Task: estimate the PBEsol result for TiMoAlC (P-3m1) (+2% biaxial strain in the (0001) plane).
Answer: density of states within about 0.2 eV of the Fermi level 0.293 states/eV per atom, energy relative to the unstrained cell 10.52 meV/atom and mean in-plane stress, positive in tension 6.370 GPa

Task: estimate the r2SCAN result for TiO2 (P6_222, hexagonal) (remark: doubtful: it includes the strain energy of another functional's geometry).
Answer: energy relative to the P3121 structure 0.04 meV/atom

Q: What does PBEsol give for Ga3PAs2 (Cm)?
A: The density is 4.958 g/cm³, the mean distance to the nearest neighbour is 2.393 Å, the lattice constant a is 6.838 Å, the lattice constant b is 11.85 Å, the lattice constant c is 6.840 Å and the β of the conventional cell is 109.4 °.

Measurements on YTaO4 (C2/c) at ambient pressure find a band gap of 5.0 eV (transmittance).
Task: estimate the PBEsol result for YTaO4 (P-4m2, tetragonal) (under an applied pressure of 10 GPa).
Answer: calculated smallest direct gap 2.841 eV

Task: estimate the HSE06 result for ScF3 (R-3c) (on the lattice of InF3).
Answer: calculated smallest direct gap 8.740 eV

Q: What does revPBE give for MgZn2O3 (P3m1, trigonal) (P3m1 ordering, 17% unlike pairs) (remark: doubtful: it includes the strain energy of another functional's geometry)?
A: The energy relative to the P63mc order is 2.132 meV/atom.

Task: estimate the PET-OMAD-S (machine-learned potential) result for ZrWC (P3m1, trigonal).
Answer: shear modulus (Hill average) 76.29 GPa, Young's modulus (Hill average) 204.4 GPa, elastic constant C11 372.0 GPa, elastic constant C12 118.2 GPa, elastic constant C13 138.5 GPa and elastic constant C33 375.0 GPa

Task: estimate the rVV10 result for Ga2B4N5As (Cm, monoclinic).
Answer: volume 13 Å³ per atom